First-principles data

compound & space group & case & functional & remark & result & lab value \\
\hline
AlTa$_{5}$C$_{6}$ & P$\bar{3}$m1 & - & PET-OMat-S (machine-learned potential) & - & average volume per atom 11.0 Å³/atom & - \\
Ta$_{3}$Mn$_{4}$C$_{7}$ & Cmcm & - & DFT-PBE & - & highest spin magnetic moment among all atomic sites 1.960 μ_B & - \\
CuPt-ordered In$_{0.5}$Ga$_{0.5}$P & - & pressurized to 3 GPa & PET-OMat-S+D3(BJ) (machine-learned potential) & - & average volume per atom 22.0 Å³/atom & - \\
Rb$_{2}$K$_{2}$Ni$_{2}$O$_{5}$ & P2$_{1}$/c & - & PBE+U & - & highest spin magnetic moment among all atomic sites 1.960 μ_B & - \\
Mg$_{2}$CuAuSi$_{2}$ & No. 22 & - & AM05 & - & DOS within ~0.2 eV of E$_{F}$ 0.375 states/eV per atom & - \\
BiSb3SeTe5 & Cm & -1.5% biaxial strain in the (100) plane & PBE+D3(BJ) & - & strain energy E$_{s}$ 3.217 meV per atom; ⟨σ$_{∥}$⟩ (tension positive) -1.113 GPa & - \\
AlBN2 & Pmmn & - & DFT (r2SCAN) & - & theoretical VBM–CBM gap 3.96 eV & - \\
cubic NaO$_{3}$Cl & - & - & revPBE & doubtful: it includes the strain energy of another functional's geometry & formation energy -0.48 eV/atom & formation enthalpy = -365.8 kJ/mol (298 K) \\
TaW$_{7}$ & C2/m & ε$_{biax}$ = -0.75% in the (001) plane & DFT-PBEsol & - & average volume per atom 15.8 Å³/atom & - \\
NbMo3N4 & P-6m2 & - & PET-MAD-S 1.6 (machine-learned potential) & - & second-order elastic constant C$_{44}$ 193.7 GPa & - \\
LuZn$_{3}$PAs$_{2}$ & P$\bar{6}$m2 & +1% strain along the [0001] axis, no transverse cell relaxation & PBE0@PBE & - & theoretical VBM–CBM gap 2.21 eV & - \\
WMoS3Se & P3m1 & -1.2% biaxial strain in the (0001) plane & r²SCAN+D3(BJ) & - & orientationally averaged effective hole mass (harmonic average) 0.801 m0; strain energy E$_{s}$ 5.081 meV per atom; ⟨σ$_{∥}$⟩ (tension positive) -3.582 GPa & - \\
Sc6InN7 & Immm & -1.5% uniaxial strain along [010] & DFT-PBE & - & lattice parameter a 3.232 Å; b-axis length 4.478 Å; lattice constant c 22.57 Å; crystal density 4.906 g/cm3; average nearest-neighbor distance 2.235 Å; shortest In–X distance (X in the first shell) 2.239 Å & - \\
B4AsPN2 & P-42m & - & vdW-DF-cx & doubtful: so small a gap may close between the k-points & theoretical VBM–CBM gap 0.06 eV & - \\
ZnCl2 & R-3m & - & rev-vdW-DF2 & - & lowest Γ-point phonon frequency excluding acoustic modes (imaginary reported as negative) 119.7 cm^-1 & - \\
BaTiO3 & Amm2 & +3% uniaxial strain along [010] & SCAN & - & average volume per atom 13.4 Å³/atom & unstrained BaTiO3 (Amm2): volume = 12.87 Å³/atom (diffraction) \\
anhydrite (CaSO4) & Cmcm & -2.4% biaxial strain in the (001) plane & DFT (r2SCAN) & - & theoretical VBM–CBM gap 7.09 eV & - \\
Pt$_{4}$PbBi$_{2}$Sb & Pmm2 & ε$_{biax}$ = +1.5% in the (001) plane & SevenNet-l3i5 (machine-learned potential) & - & average volume per atom 23.2 Å³/atom & - \\
ordered Ga$_{0.5}$Al$_{0.5}$N & P4/mmm & - & DFT-PBE & without LO-TO splitting & maximum zone-center phonon frequency (no LO-TO splitting) 626 cm^-1 & - \\
CaF$_{2}$ & Fm$\bar{3}$m & -0.75% uniaxial deformation along [110] & PBE+D3(BJ) & without LO-TO splitting & maximum zone-center phonon frequency (no LO-TO splitting) 322 cm^-1 & unstrained CaF2 (fluorite, Fm-3m): highest zone-centre phonon = 320 cm⁻¹ (Raman spectroscopy) \\
Mn$_{3}$Ge & P6$_{3}$/mmc & - & AM05 & doubtful & DOS within ~0.2 eV of E$_{F}$ 1.207 states/eV per atom; spin polarization near E$_{F}$ 48.36 % & - \\
SiO$_{2}$ & Cc & -1.2% uniaxial deformation along [010] & rev-vdW-DF2 & doubtful & orientationally averaged effective hole mass (harmonic average) 2.604 m0 & - \\
Si$_{3}$CGe$_{2}$ & P3m1 & - & DFT-PBEsol & - & average volume per atom 17.4 Å³/atom & - \\
TiO$_{2}$ & P4$_{2}$/nmc & pressurized to 2 GPa & DFT-PBE & - & average volume per atom 10.0 Å³/atom & TiO2 (P42/mnm) at ambient pressure: volume = 10.39 Å³/atom (300 K, diffraction) \\